C10H12Br2CuN4O2 (P-1): calculated and measured properties

Volume
- experiment: 10.84 Å³/atom (123 K, diffraction)
- calculated, r2SCAN+D3(BJ): 10.54 Å³/atom
- calculated, r2SCAN+D3(BJ)-ATM: 10.68 Å³/atom
- calculated, HSE06+D3(BJ): 10.75 Å³/atom
- calculated, rVV10: 10.63 Å³/atom
- calculated, PET-OMat-S+D3(BJ) (machine-learned potential): 10.52 Å³/atom
- calculated, r2SCAN+rVV10: 10.39 Å³/atom